Calculated properties

Compound, Symmetry, Case, Theory, Volume [A^3/atom], measured
ordered In₀.₂Ga₀.₂Al₀.₆As, "Imm2, #44", -, PBEsol, 23.9, -
Ga5 Ir1 Ti1, "P4/mmm, #123", -, LDA, 15.6, -
Na1 Nb1 O3, "R3c, #161", -, PBEsol, 11.9, "volume 11.93 Å³/atom (84 K, diffraction)"
Cu2GeS3, Imm2, -, PBEsol, 18.0, -
Ag3 Au1 P2 Sb2 Sr4, "Imm2, #44", -, PBEsol, 25.1, -
Cu1 Ni1 Te1, "F4̄3m, #216", -, PBEsol, 16.1, -
Cd1 Co2 P2, "I4/mmm, #139", under biaxial strain of +0.75% in the (100) plane, MACE-MPA-0 (machine-learned potential), 13.6, -
Cs6Te2SeS, P3, -, PBEsol, 45.1, -